Calculated properties

monoclinic K2ThCu2S4 (C2/m, monoclinic), under 3 GPa pressure | HISS | theoretical E_g: 2.24 eV [expt.: K2ThCu2S4 (C2/m) at ambient pressure: optical gap 2.17 eV (at an unstated temperature, by optical spectroscopy)]